r²SCAN-L predicts that MnFe2PdCo2 in P4mm has a magnetization M of 2.24 μ_B/atom. HISS predicts that LaPd3B in Pm-3m (remark: doubtful: the cell is unstable against strain in DFT) has a C11 of 156.6 GPa, a C12 of 125.7 GPa and a C44 of -57.68 GPa. rev-vdW-DF2 gives SrGe2I6 in C2/m (+2% biaxial strain in the (001) plane, other dimensions held) a calculated Eg of 2.19 eV. PBEsol gives Sr2MgSO6 in Fm-3m a Poisson's ratio νH in the Hill approximation of 0.222, an aggregate compressional wave velocity VP of 7.492 km/s, a transverse sound velocity vt of the polycrystalline aggregate of 4.480 km/s and an elastic-constant Debye temperature TD of 672.0 K. evGW0@r²SCAN predicts that C7H7NO3S in P-1 has a calculated smallest direct gap of 5.054 eV. WC gives ScAgSe2 in R-3m a calculated smallest direct gap of 1.430 eV. PBEsol gives CaNi2As2 in P4/nmm (-1.5% biaxial strain in the (001) plane) a strain energy per atom of 3.694 meV atom⁻¹ and a mean in-plane stress σ∥ (positive = tensile) of -2.273 GPa. HISS gives TlSe-type In0.5Ga0.5Se in I4/mcm (+0.8% uniaxial strain along [110]) a calculated smallest direct gap of 0.443 eV, a strain energy per atom of 0.178 meV atom⁻¹ and an axial stress under uniaxial loading (tensile positive) of 0.278 GPa. r2SCAN predicts that Al2Ge2O7 in C2/c has a calculated Eg of 4.35 eV. rev-vdW-DF2 predicts that Pb4Bi4Se5Te5 in Pm (+1.6% biaxial strain in the (001) plane) has a strain energy per atom of 3.093 meV atom⁻¹ and a mean in-plane stress σ∥ (positive = tensile) of 1.003 GPa. HSE06 gives SnHgSe2 in I-42d a ΔEf of -0.19 eV atom⁻¹. HSE06 predicts that PuSe2 in P4/nmm (+1% biaxial strain in the (001) plane) has a DOS near EF (about ±0.2 eV) of 0.160 states/eV per atom, a spin polarization around the Fermi energy of 19.13 % and a maximum atom-resolved spin moment of 4.777 Bohr magnetons. HSE06 gives TaWMo4CuIr in Pmm2 (+3% biaxial strain in the (010) plane, other dimensions held) a calculated Eg of 0.00 eV. r2SCAN predicts that Np2Rh2Sn in P4/mbm (+2% uniaxial strain along [001]) has a DOS near EF (about ±0.2 eV) of 0.908 states/eV per atom, a spin polarization around the Fermi energy of 49.94 %, a maximum atom-resolved spin moment of 3.348 Bohr magnetons, a strain energy per atom of 2.151 meV atom⁻¹ and an axial stress under uniaxial loading (tensile positive) of 1.708 GPa. EV93 predicts that wurtzite CdSe in P63mc (+2.25% shear strain between [0001] and [11-20]) has a harmonic mean of the directional hole effective masses of 0.323 m0. In the lab, unstrained CdSe (P63mc) shows a hole mass of 0.6 m_e. PBEsol gives Sc2TiNbGe2 in P-4m2 (+1.5% biaxial strain in the (001) plane) a DOS near EF (about ±0.2 eV) of 0.817 states/eV per atom, a strain energy per atom of 4.592 meV atom⁻¹ and a mean in-plane stress σ∥ (positive = tensile) of 3.055 GPa. r2SCAN predicts that VCu8 in I4/mmm (+4.5% uniaxial strain along [001]) (remark: not the ground state) has an average volume per atom of 12.1 Å³ per atom. r2SCAN predicts that Mo2Ir3Co3 in Pm (+1.5% uniaxial strain along [100], other dimensions held) has a magnetization M of 0.44 μ_B/atom. sX-LDA gives Al2NP in Pmn21 an average volume per atom of 14.0 Å³ per atom. AM05 gives BaPbAu2As2 in P-3m1 (on the lattice of BaCaAu2As2) a DOS near EF (about ±0.2 eV) of 0.106 states/eV per atom. PBEsol gives MoAs2 in Cmc21 an average volume per atom of 16.7 Å³ per atom. Experiment gives MoAs2 (C2) a volume of 16.77 Å³/atom (diffraction). GAM gives Ca3TiAl2O9 in P-3m1 an average volume per atom of 11.0 Å³ per atom. HSE06+D3(BJ) gives VTiMoS6 in P3m1 (on the lattice of WTiMoS6) a calculated Eg of 0.00 eV. CHGNet 0.3.0 (machine-learned potential) gives CsRb2RhO4 in I-4m2 (-3% uniaxial strain along [001]) an average volume per atom of 22.6 Å³ per atom.